At the r2SCAN meta-GGA level, Pb substituting for Al in Nb3Mo3PtAl (space group R3) (1 in 4) shows an a of 7.219 Å, a unit-cell parameter c of 8.782 Å, an average distance from the dopant site to its 12 nearest neighbors of 2.936 Å and a per-atom volume change ΔV/V_0 of 1.375 %.

According to r2SCAN meta-GGA, IrPdCo2Si2 (space group P4mm) has an a of 3.529 Å, a unit-cell parameter c of 5.998 Å, a density of 10.51 g/cm³, a mean nearest-neighbour distance of 2.321 Å and a Co–neighbour distance averaged over the 8 closest atoms of 2.401 Å.

According to r2SCAN meta-GGA, the point defect As_{Se} in ordered PbS0.8Se0.2 (space group I4/m) (1 out of 4) has an a of 9.478 Å, a unit-cell parameter c of 6.010 Å, an average distance from the dopant site to its 6 nearest neighbors of 2.958 Å and a per-atom volume change ΔV/V_0 of -0.991 %.

At the r2SCAN meta-GGA level, MgY3O (space group R-3m) shows an a of 6.839 Å and a unit-cell parameter c of 8.373 Å.

According to r2SCAN meta-GGA, Ag5Al7 (space group Pm) has an a of 6.252 Å, a unit cell dimension b of 3.874 Å and a unit-cell parameter c of 8.742 Å.

At the r2SCAN meta-GGA level, the point defect Y_{Zn} in rock-salt zinc monoxide (space group Fm-3m) (doped with 3.7% yttrium) shows an a of 4.308 Å, an average distance from the dopant site to its 6 nearest neighbors of 2.230 Å and a per-atom volume change ΔV/V_0 of 2.873 %.

Measurements on HC2N3 (Cmc21) find a = 7.618, b = 4.483, c = 4.038 Å (powder, synchrotron X-ray diffraction, on the paper's own axes). At the DFT (PBEsol) level, defect wurtzite HC2N3 shows an a of 7.620 Å, a unit cell dimension b of 4.474 Å and a unit-cell parameter c of 4.026 Å.

According to r2SCAN meta-GGA, NbCoCuIn (space group F-43m) has an a of 6.165 Å.

According to HSE06 hybrid DFT, Ba2OHI (space group C2/m) has an a of 14.32 Å, a unit cell dimension b of 4.349 Å, a unit-cell parameter c of 10.75 Å, a density of 4.810 g/cm³, a mean nearest-neighbour distance of 2.774 Å and a β (conventional cell) of 120.3 degrees.

At the r2SCAN meta-GGA level, ScCr5 (space group C2/m) shows an a of 9.431 Å, a unit cell dimension b of 2.902 Å, a unit-cell parameter c of 5.880 Å, a density of 6.648 g/cm³, a mean nearest-neighbour distance of 2.451 Å and a β (conventional cell) of 108.8 degrees.

At the r2SCAN meta-GGA level, SnGe5 (space group Pmm2) shows an a of 4.116 Å, a unit cell dimension b of 12.38 Å and a unit-cell parameter c of 5.836 Å.

At the r2SCAN meta-GGA level, Hf substituting for Ti in TiIrGe (space group P-62c) (1 in 12) shows an a of 6.875 Å, a unit-cell parameter c of 6.858 Å, an average distance from the dopant site to its 15 nearest neighbors of 3.019 Å and a per-atom volume change ΔV/V_0 of 0.828 %.

At the DFT (PBEsol) level, CsKNa2SeTe (space group P4mm) shows an a of 4.946 Å, a unit-cell parameter c of 8.256 Å, a density of 3.491 g/cm³, a mean nearest-neighbour distance of 3.212 Å, a K–neighbour distance averaged over the 9 closest atoms of 3.760 Å and a Cs–neighbour distance averaged over the 9 closest atoms of 3.674 Å.

According to r2SCAN meta-GGA, the point defect Sr_{La} in LaSbP2 (space group Cm) (1 out of 9) has an a of 11.44 Å, a unit cell dimension b of 3.970 Å, a unit-cell parameter c of 4.383 Å, an average distance from the dopant site to its 9 nearest neighbors of 3.224 Å and a per-atom volume change ΔV/V_0 of 0.512 %.

At the r2SCAN meta-GGA level, CsGaP (space group Immm) shows an a of 3.845 Å, a unit cell dimension b of 9.643 Å and a unit-cell parameter c of 10.72 Å.

At the r2SCAN meta-GGA level, the point defect Ga_{Zn} in Ca2Rh3Zn (space group R-3m) (1 out of 4) shows an a of 5.453 Å, a unit-cell parameter c of 12.33 Å, an average distance from the dopant site to its 6 nearest neighbors of 2.564 Å and a per-atom volume change ΔV/V_0 of 0.115 %.

According to r2SCAN meta-GGA, the point defect P_{As} (site 6 of 6) in InAl2As3 (space group P1) (1 out of 12) has an a of 4.101 Å, a unit cell dimension b of 7.106 Å, a unit-cell parameter c of 10.85 Å, an average distance from the dopant site to its 4 nearest neighbors of 2.488 Å and a per-atom volume change ΔV/V_0 of -0.888 %.

At the r2SCAN meta-GGA level, the point defect Al_{Pb} in Sr2CaPbSe4 (space group P2/m) (1 out of 4) shows an a of 7.503 Å, a unit cell dimension b of 4.335 Å, a unit-cell parameter c of 7.534 Å, an average distance from the dopant site to its 6 nearest neighbors of 2.908 Å and a per-atom volume change ΔV/V_0 of -1.951 %.

According to r2SCAN meta-GGA, the point defect Si_{Be} in BeCu (space group Pm-3m) (1 out of 16) has an a of 2.688 Å, an average distance from the dopant site to its 8 nearest neighbors of 2.373 Å and a per-atom volume change ΔV/V_0 of 1.553 %.

At the HSE06 hybrid DFT level, Pd substituting for Ni in Li2NiO3 (space group C2/m) (1 in 12) shows an a of 4.845 Å, a unit cell dimension b of 8.382 Å, a unit-cell parameter c of 4.956 Å, an average distance from the dopant site to its 6 nearest neighbors of 1.968 Å and a per-atom volume change ΔV/V_0 of 1.235 %.

According to r2SCAN meta-GGA, Ta2WN3 (space group P-6m2) has an a of 2.917 Å and a unit-cell parameter c of 8.610 Å.

At the HSE06+D3 level, the point defect Ge_{C} in CuC2N3 (copper(I) dicyanamide) (space group Cmcm) (1 out of 12) shows an a of 3.634 Å, a unit cell dimension b of 6.137 Å, a unit-cell parameter c of 15.50 Å, an average distance from the dopant site to its 2 nearest neighbors of 1.730 Å and a per-atom volume change ΔV/V_0 of -0.965 %.

At the r2SCAN meta-GGA level, V2P (divanadium phosphide) (space group Pnma) shows an a of 6.134 Å, a unit cell dimension b of 3.261 Å and a unit-cell parameter c of 7.524 Å.

At the r2SCAN meta-GGA level, Cd substituting for In in Na2InRhO4 (space group P2/m) (1 in 4) shows an a of 5.499 Å, a unit cell dimension b of 3.178 Å, a unit-cell parameter c of 5.626 Å, an average distance from the dopant site to its 6 nearest neighbors of 2.281 Å and a per-atom volume change ΔV/V_0 of 0.508 %.